| formula | symmetry | system | method | remark | result | experiment |
|---|---|---|---|---|---|---|
| rhombohedral Sb₂Te₃ | - | - | r²SCAN | - | E_coh 2.51 eV/atom | cohesive energy = 2.53 eV per atom (heats of formation) |
| NdO₄P | P2₁/c | - | HSEsol | - | ΔHf -3.2 eV/atom | formation enthalpy = -1965 kJ/mol (monazite, powder, 298.15 K, high temperature drop solution calorimetry) |
| beta-BiKSe₂ | - | - | vdW-DF3-opt2 | - | atomic volume 30 A^3/atom | volume = 30.22 Å³/atom (298 K, diffraction) |
| Cl₃V | R3̄ | - | rev-vdW-DF2 | - | atomic volume 22 A^3/atom | volume = 22.62 Å³/atom (diffraction) |
| B₆Eu | Pm3̄m | - | r2SCAN0 | - | calculated electronic band gap 0.0 eV | - |
| β-pyrochlore CsO₆Os₂ | - | - | BEEF-vdW | - | longitudinal sound speed 5.68 km s⁻¹; transverse speed of sound 3.33 km s⁻¹; ΘD 443 K | Debye temperature = 232 K (β-pyrochlore) |
| Ba₄O₁₀Ru₃ | Cmce | - | r2SCAN+rVV10 | in its own antiferromagnetic order | total magnetic moment per atom 0.0 μB/atom | - |
| B₆Ce | Pm3̄m | - | BEEF-vdW | in its own antiferromagnetic order | total magnetic moment per atom 0.0 μB/atom | - |
| BaEr2ZnO5 | Pnma | - | r2SCANh | of the electrons alone, at long wavelengths | n 2.00; refractive index anisotropy (Δn) 0.0141 | - |
| tetragonal BMn₂ | - | - | r2SCAN+D3 | - | m_spin(Mn) 2.56 μ_B; m_spin(B) 0.01 μ_B | - |
| NdFeO3 | Pnma | on the r2SCAN+U structure | HISS | 4f levels left out | calculated electronic band gap 4.6 eV | optical gap = 2.06 eV (orthorhombic) |
| MnO₄Pb₂ | P4̄2₁c | - | r²SCAN | - | ΔHf -1.6 eV/atom | - |
| KEuGeS4 | P21 | - | HSE06+D3 | - | m_spin(Eu) 6.12 μ_B | - |
| NaNO2 | Imm2 | - | SCAN | - | B0 32 GPa | bulk modulus = 21.9 GPa (single crystal, X-ray diffraction in a diamond anvil cell) |
| tetragonal PdS | - | - | optB86b-vdW | - | atomic volume 17 A^3/atom | volume = 17.08 Å³/atom (diffraction) |
| rock salt CaSe | Fm3̄m | - | vdW-DF3-opt2 | - | C33 121 GPa; C44 27.8 GPa; C66 27.8 GPa | - |
| CeRu₂Si₂ | I4/mmm | - | LDA | - | atomic volume 16 A^3/atom | volume = 17.15 Å³/atom (diffraction) |
| tetragonal Heusler FeRh₂Sn | - | - | HSEsol | - | total magnetic moment per atom 1.1 μB/atom | saturation moment per atom = 0.925 μB |
| I₅LaO₁₆V | P2₁/c | - | r2SCAN0 | - | total magnetic moment per atom 0.0 μB/atom | - |
| TeZn | F4̄3m | - | PET-OMat, harmonic, on a structure that the potential relaxed and DFT didn't | without LO-TO splitting | highest-frequency Γ mode without LO–TO splitting 167 cm^-1 | highest zone-centre phonon = 177 cm⁻¹ (zinc blende, single crystal, 300 K, off-resonance Raman) |
| AgCd2GaS4 | Pmn21 | on the r2SCAN structure | HSE06 | - | calculated electronic band gap 2.2 eV | band gap = 2.15 eV (300 K) |
| szomolnokite (FeSO₄·H₂O) | - | - | rVV10 | - | unit-cell parameter a 7.044 Å; cell length b 7.645 Å; c-axis length 7.633 Å; beta 116.34 ° | a = 7.086, b = 7.55 Å (295 K, synchrotron powder X-ray diffraction, on the paper's own axes) |
| corundum-type Mg₄O₉Ta₂ | P3̄c1 | - | HSEsol | the highest polar mode's | frequency of the q = 0 transverse optical mode 788 cm^-1 | - |
| B1 BaS | - | using the r2SCAN-rVV10 relaxed structure | AFQMC | - | E_coh 4.90 eV/atom | cohesive energy = 218 kcal/mol |
| rock-salt CaO | Fm-3m | - | r2SCAN+D4 | - | calculated electronic band gap 4.2 eV | band gap = 7.0 eV |
| O₃SeZn | Pbca | - | HSE06+D3 | - | atomic volume 13 A^3/atom | volume = 13.40 Å³/atom (diffraction) |
| B₂CNi₂Y | I4/mmm | - | HSE06 | - | ΘD 528 K | Debye temperature = 525 K (body-centred tetragonal borocarbide, single crystal, from elastic constants, resonant ultrasound spectroscopy) |
| Ca3ZrSi2O9 | P21/c | - | BLYP | - | unit-cell parameter a 7.467 Å; cell length b 10.430 Å; c-axis length 10.576 Å; beta 91.06 ° | - |
| monazite-type CeO₄P | - | - | RPBE | - | m_spin(Ce) 0.95 μ_B | - |
| Br₂Co | P3̄m1 | - | r²SCAN | - | B0 20 GPa | bulk modulus = 24.9 GPa |
| Nb₂NiO₆ | Pbcn | - | optB86b-vdW | - | unit-cell parameter a 13.991 Å; cell length b 5.685 Å; c-axis length 5.024 Å | a = 14.022, b = 5.675, c = 5.015 Å (diffraction, on the paper's own axes) |
| AlNdO₃ | R3̄c | - | r2SCANh | - | unit-cell parameter a 5.323 Å; c-axis length 12.884 Å | a = 5.339, c = 12.999 Å (trigonal) |